indium aluminum gallium oxide InAlGa₂O₆ [No. 146]
functional: PBE0@PBE
calculated energy band gap: 4.66 eV

AlScO₃ perovskite, biaxially strained by +2.4% in the (001) plane
functional: PBE
average volume per atom: 9.9 Å3/atom
lab value: unstrained AlScO3 (Pnma): volume = 9.30 Å³/atom (293 K, diffraction)